BLYP run on hexagonal NbC (niobium(IV) carbide) [P6_3/mmc] finished: calculated band gap E_g = 0.00 eV [observed: NbC (phase not stated): band gap 0 eV (a metal, no gap)]
GGA-PBEsol run on rhombohedral RhFe4 [R-3m] finished: calculated band gap E_g = 0.00 eV
DFT-LDA run on rhombohedral GeAs2STe3 [R3m], lattice parameters set to GeSb2STe3 values (remark: doubtful: so small a gap may close between the k-points) finished: calculated band gap E_g = 0.03 eV
r²SCAN run on marcasite iron disulphide, +2% biaxial strain parallel to (001) finished: calculated band gap E_g = 1.13 eV
GGA-PBE run on wolframite-type nickel(II) tungstate, -1% biaxial strain parallel to (100) finished: calculated band gap E_g = 0.65 eV [observed: unstrained NiWO4 (monoclinic wolframite, P2/c): band gap 3.0 eV (powder, 300 K, optical absorption)]
HSEsol run on cubic InF3 (indium(III) fluoride) [Pm-3m] finished: calculated band gap E_g = 5.75 eV [observed: InF3 (R-3c): band gap 8.2 eV]
HSEsol run on CuPbF6 [P-1] finished: calculated band gap E_g = 1.71 eV
r²SCAN run on InVC2 [P3m1], P3m1 order with 10% unlike pairs (remark: doubtful: a label or description may not fit the structure that was computed) finished: calculated band gap E_g = 0.00 eV
GW (G0W0 from PBE) run on monoclinic LiInBr2I2 [P2/m] finished: calculated band gap E_g = 2.71 eV
GGA-PBEsol run on ordered WSe1.75S0.25, two-dimensional structure finished: calculated band gap E_g = 1.65 eV
GGA-PBE run on hexagonal CsTaS3 [P6_3mc] finished: calculated band gap E_g = 0.48 eV
GW (G0W0 from PBE) run on tetragonal ZrO2 (zirconium oxide) [P4_2/nmc] finished: calculated band gap E_g = 5.55 eV [observed: band gap 5.8 eV (tetragonal)]
GGA-PBEsol run on monoclinic BiInO2Se [P2/m], pressurized to 10 GPa finished: calculated band gap E_g = 0.00 eV
r²SCAN run on hexagonal CoFe [P-6m2], -1.5% biaxial strain parallel to (0001) finished: calculated band gap E_g = 0.00 eV [observed: unstrained CoFe (phase not stated): band gap 0 eV (metallic, no gap)]
GGA-PBE run on tetragonal Sn (elemental tin) [P4_32_12] (remark: doubtful: the gap is so narrow that the bands may be crossed or inverted) finished: calculated band gap E_g = 0.09 eV [observed: Sn (α, Fd-3m): band gap 0.0 eV (300 K)]
r²SCANh run on monoclinic Mn2GeMoO7 [Cm] finished: calculated band gap E_g = 1.50 eV